Ge2SSe, freestanding sheet, +4% biaxial strain in its plane by WC => ionization potential 5.1 eV
rhombohedral Mn2Ag4GaSi (#166) by DFT (PBE) => calculated band gap 0.0 eV
scheelite-type silver pertechnetate, at 3 GPa by PET-OMat-S (machine-learned potential) => volume 14 Å³ per atom [measured: AgTcO4 (I41/a) at ambient pressure: volume = 13.84 Å³/atom (100 K, diffraction)]
manganese phosphorus trisulfide, freestanding sheet by HSEsol => largest spin moment on one atom 1.059 μB
orthorhombic AuSn2Sb2 (#21) by DFT (PBEsol) => density of states within about 0.2 eV of the Fermi level 0.501 states/eV per atom
MnFeNi2P2 (Pmn21), +2% uniaxial strain along [100] by DFT (PBE) => longest distance from Mn to its first shell of neighbours 2.394 Å, mean transverse strain -0.692 %
Al6P5N (P31m), -1.2% biaxial strain in the (0001) plane by HSE06@PBE => calculated band gap 2.2 eV
cubic Li2BiNbO6 (#225) by DFT (PBEsol) => energy of formation -1.8 eV per atom
tetragonal SnSiO4 (#82) by WC => mean electron mass 0.61 electron masses
rhombohedral In2MnFeO6 (#146) by DFT (PBE) (remark: not the ground state) => volume 11 Å³ per atom
tetragonal BaCaTi2O6 (#123), +2% uniaxial strain along [001], other dimensions held by DFT (PBEsol) => energy relative to the unstrained cell 4.757 meV/atom, uniaxial stress, positive in tension 6.198 GPa
trigonal Na2BaMgP2O8 (#147), -2.25% biaxial strain in the (0001) plane by revPBE => calculated band gap 5.4 eV
BeTeO4 (I-4) by DFT (PBEsol) => shear modulus (Hill average) 17.22 GPa, Young's modulus (Hill average) 40.97 GPa, elastic constant C11 54.32 GPa, elastic constant C12 -8.57 GPa, elastic constant C13 17.26 GPa
ε-FeSi (P213), -3% uniaxial strain along [001] by DFT (PBEsol) => energy relative to the unstrained cell 11.34 meV/atom
NaAu5 (P6/mmm) by DFT (PBEsol) => density of states at the Fermi level 0.233 states/eV per atom
monoclinic Hf2ZrTaSe8 (#10), -1% uniaxial strain along [010] by r²SCAN+D3(BJ) (remark: doubtful) => density of states within about 0.4 eV of the Fermi level 0.237 states/eV per atom